| Compound | Space group | System | observed | Theory | Remark | Result |
|---|---|---|---|---|---|---|
| ZnMgO2 (010) | Cm | 8.2 Å thin film | - | DFT-PBEsol | - | γ_surf 1.2 J/m² |
| MoW2 (001) | I4/mmm | 9.4 Å thin film | - | DFT (r2SCAN) | - | near-Fermi-level density of states (DOS, window half-width ≈ 0.2 eV) 0.992 states/eV per atom |
| 3C-SiC | F-43m | - | smallest direct gap 5.8 eV (3C, X5v-X1c critical point transition, assigned with band calculation, reflectivity) | HSE06@PBE | - | calculated minimum vertical band gap 5.745 eV |
| Si3CO8 | C2 | - | - | DFT (r2SCAN) | - | ΔEf -2.5 eV per atom |
| Ru2GeSi | P21 | rhodium replacing ruthenium (next to 3 Ge, 6 Ru and 4 Si), substitution level 1/16 | - | DFT-PBE | - | energy of substitution -0.2 eV |
| Ga3InSe4 | P3m1 | - | - | PBE0 | - | calculated maximum gap around the Fermi energy 2.126 eV; calculated HOMO-LUMO gap 2.126 eV |
| 1T-SnSe2 | P-3m1 | sheet, 5 layers | SnSe2 (P-3m1): electron affinity 5.18 eV (n-type) | PBE+D3 | - | CBM depth below vacuum 5.5 eV |
| Ga3PAsSb | P3m1 | (11-20) surface, 8.1 Å film | - | hybrid DFT (HSE06) | - | IP 5.3 eV |
| Al2Ga3Sb5 | Cm | zinc replacing aluminum (site 2 of 2), substitution level 1/6 | - | DFT-PBEsol | doubtful: it includes the strain energy of another functional's geometry | energy of substitution 0.7 eV |
| CuO | P42/mmc | (101) surface, 10.1 Å film | - | DFT-PBEsol | - | γ_surf 0.7 J/m² |
| alpha-GeSe | Pnma | atomically thin sheet, 2 monolayers | GeSe (Pnma): band gap 1.26 eV (nanostructure, 4 layers, diffuse reflectance) | DFT (LDA) | - | calculated band-gap energy 1.0 eV |
| WNbS3Se | P3m1 | neutral oxygen interstitial, 24-atom cell, μi = μi(pure element) | - | DFT-PBE | doubtful: it includes the strain energy of another functional's geometry | defect formation energy 0.2 eV |
| Al2Si2O7 | C2/c | - | Al2Si2O7 (metakaolinite): density 2.6 g/cm³ (298 K) | DFT (r2SCAN) | - | lattice parameter a 6.906 Å; unit-cell parameter b 7.654 Å; c-axis length 9.401 Å; mass density 3.190 g/cc; mean distance to the closest neighbouring atom 1.642 Å; lattice parameter β (conventional cell) 111.5 degrees |
| SnSi2Ge3 (100) | I-4m2 | H-capped slab of thickness 4.0 Å | - | PBE0@PBE | - | calculated band-gap energy 2.9 eV |
| Hf4C3N | Pm-3m | - | - | LAK | - | near-Fermi-level density of states (DOS, window half-width ≈ 0.4 eV) 0.151 states/eV per atom |
| ZnMg5Si2O10 | C2/m | - | - | SevenNet-l3i5 (machine-learned potential) | - | bulk modulus B0 139 GPa |